Simulation summary

We ran DFT (r2SCAN) on tetragonal AuInS2 (space group P4_2/m, no. 84) (+1% biaxial strain in the (001) plane, other dimensions held) (remark: doubtful: it relaxed to a cell whose proportions differ from the given one's by over 8%) and found that its calculated electronic band gap is 3.13 eV.
We ran DFT (PBEsol) on orthorhombic SnSi4C (space group Imm2, no. 44) (-3.6% biaxial strain in the (001) plane, other dimensions held) and found that its calculated electronic band gap is 0.00 eV.
When orthorhombic ZnHfO3 (space group Pnma, no. 62) is calculated with hybrid DFT (HSE06), the calculated electronic band gap is 4.73 eV.
When tetragonal Sr3Mg4Y (space group P4/mmm, no. 123) is calculated with DFT (PBEsol), the calculated electronic band gap is 0.00 eV.
When L12 TaCo3 (space group Pm-3m) (+3% uniaxial strain along [111], other dimensions held) is calculated with DFT (r2SCAN), the calculated electronic band gap is 0.00 eV.
We ran hybrid DFT (HSE06) on Mo2CrN (space group P63/mmc) and found that its calculated electronic band gap is 0.00 eV.
We ran HSE06+D3(BJ) on monoclinic C5H5ClIN (space group P2_1/m, no. 11) and found that its calculated electronic band gap is 3.07 eV.
When SrMoO4 (space group I41/amd) is calculated with DFT (PBEsol), the calculated electronic band gap is 3.89 eV.
When trigonal PbSbAsO6 (space group P312, no. 149) is calculated with GW (G0W0 from r2SCAN), the calculated electronic band gap is 4.29 eV.
We ran AK13 on triclinic Nb2O5 (space group P-1, no. 2) (at 12 GPa) and found that its calculated electronic band gap is 2.65 eV. Measurements on Nb2O5 (phase not stated) find a band gap of 3.4 eV (n-type).
When orthorhombic Cu2ZnGeS4 (space group Aem2, no. 39) is calculated with hybrid DFT (HSE06), the calculated electronic band gap is 1.59 eV. Measurements on Cu2ZnGeS4 (orthorhombic, Pmn21) find a band gap of 2.0 eV.
When Hf2CoPd9 (space group P4/mmm) is calculated with DFT (r2SCAN), the calculated electronic band gap is 0.00 eV.
When trigonal BaTiSe3 (space group P3m1, no. 156) (+4.5% shear strain between [0001] and [11-20]) is calculated with optB88-vdW, the calculated electronic band gap is 0.46 eV. Experiment gives unstrained BaTiSe3 (P31c) a band gap of 0.2 eV (lowest absorption edge in polarised infrared transmission).
When orthorhombic CuInSe2 (space group Cmmm, no. 65) (P2/m order with 67% unlike pairs) is calculated with hybrid DFT (HSE06), the calculated electronic band gap is 0.00 eV. When CuInSe2 (phase not stated) is measured, the band gap is 1.04 eV (direct, p-type).
We ran DFT (r2SCAN) on hexagonal HfWN2 (space group P-6, no. 174) (+1.6% biaxial strain in the (10-10) plane) and found that its calculated electronic band gap is 0.00 eV.
When trigonal InGa5P2Sb4 (space group P3m1, no. 156) (+1.5% biaxial strain in the (0001) plane) is calculated with DFT (r2SCAN), the calculated electronic band gap is 0.00 eV.
We ran HSE06+D3 on orthorhombic CTe2 (space group Pbcn, no. 60) (+1.6% biaxial strain in the (001) plane, other dimensions held) and found that its calculated electronic band gap is 1.72 eV.
When tetragonal Pt2Ni2AgRu3 (space group I4mm, no. 107) (on the lattice of Pt2Ni2CuRu3) is calculated with HISS, the calculated electronic band gap is 0.00 eV.
We ran r2SCAN+D3(BJ)-ATM on monoclinic C2H4P4 (space group Cc, no. 9) and found that its calculated electronic band gap is 2.30 eV.
We ran r2SCAN+D3(BJ) on CdI2-type ZrTe2 (-0.8% uniaxial strain along [1-100]) and found that its calculated electronic band gap is 0.00 eV.
We ran mTASK on cubic Cu3IrIn8 (space group Pm-3m, no. 221) (at 3 GPa) and found that its calculated electronic band gap is 0.00 eV.
We ran PBEsol+DMFT on monoclinic C14H24N2NiO15P4 (space group C2/c, no. 15) and found that its calculated electronic band gap is 3.12 eV.
When trigonal ScHfTaO6 (space group P-31c, no. 163) (-2.25% biaxial strain in the (0001) plane) is calculated with EV93, the calculated electronic band gap is 3.95 eV.
We ran hybrid DFT (HSE06) on rhombohedral KTiTe2 (space group R3m, no. 160) (on the lattice of KZrTe2) (remark: doubtful) and found that its calculated electronic band gap is 1.18 eV.